Task: estimate the MACE-MPA-0 (machine-learned potential) result for hexagonal Be2HgS3 [P63mc].
Answer: volume per atom 17.9 Å^3/atom

Task: estimate the rigid-ion Morse (force field) result for high tridymite (O2Si).
Answer: volume per atom 17.0 Å^3/atom
As measured, O2Si (P63/mmc) has a volume of 15.23 Å³/atom (diffraction).

Q: What does DFT (PBEsol) give for orthorhombic BaF2 [Pnma]?
A: The volume per atom is 17.6 Å^3/atom.
As measured, BaF2 (Fm-3m) has a volume of 19.86 Å³/atom (diffraction).

Q: What does PET-OMAD-S+D3(BJ) (machine-learned potential) give for orthorhombic AgBiO2 [Pmc21] (+2% biaxial strain parallel to (001)) (remark: doubtful: it relaxed to a cell whose proportions differ from the given one's by over 8%)?
A: The volume per atom is 14.6 Å^3/atom.

Q: What does r2SCAN meta-GGA give for monoclinic IrSi2Ti [P21/m] (+2% biaxial strain parallel to (001))?
A: The volume per atom is 14.4 Å^3/atom.

Task: estimate the MACE-MPA-0+D3(BJ) (machine-learned potential) result for monoclinic O3SnZn [P2/c] (-1% biaxial strain parallel to (001)).
Answer: volume per atom 11.2 Å^3/atom

Task: estimate the MACE-MPA-0 (machine-learned potential) result for Ruddlesden-Popper O4Sr2Zr [I4/mmm].
Answer: volume per atom 15.9 Å^3/atom

Task: estimate the r2SCAN meta-GGA result for HfTiC2 [C2/m] (+2.4% biaxial strain in the (100) plane).
Answer: volume per atom 11.8 Å^3/atom

Task: estimate the DFT (PBE) result for cubic BN [F-43m] (-2% biaxial strain parallel to (001)).
Answer: volume per atom 5.8 Å^3/atom
When unstrained BN (F-43m) is measured, the volume is 5.91 Å³/atom (diffraction).

Task: estimate the DFT (PBE) result for hexagonal AgBSi [P63/mmc] (pressure: 7.5 GPa).
Answer: volume per atom 13.5 Å^3/atom

Q: What does PBE+U give for cubic Cu3F12MnNa4 [Im-3m]?
A: The volume per atom is 13.3 Å^3/atom.

Task: estimate the r2SCAN meta-GGA result for cassiterite (O2Sn).
Answer: volume per atom 12.1 Å^3/atom
In experiments on O2Sn (P42/mnm), the volume is 11.91 Å³/atom (diffraction).

Q: What does DFT (PBEsol) give for tetragonal MoO6Sr2Ti [P4/mmm]?
A: The volume per atom is 12.0 Å^3/atom.

Task: estimate the DFT (PBE) result for fluorite-type CoSi2 [Fm-3m].
Answer: volume per atom 13.0 Å^3/atom
As measured, CoSi2 (Fm-3m) has a volume of 12.87 Å³/atom (diffraction).

Q: What does SevenNet-0 (machine-learned potential) give for orthorhombic Al8Co3Ir5 [Amm2] (+2% biaxial strain parallel to (100))?
A: The volume per atom is 13.1 Å^3/atom.

Q: What does EAM (force field) give for monoclinic Cu5Pt [C2/m]?
A: The volume per atom is 11.8 Å^3/atom.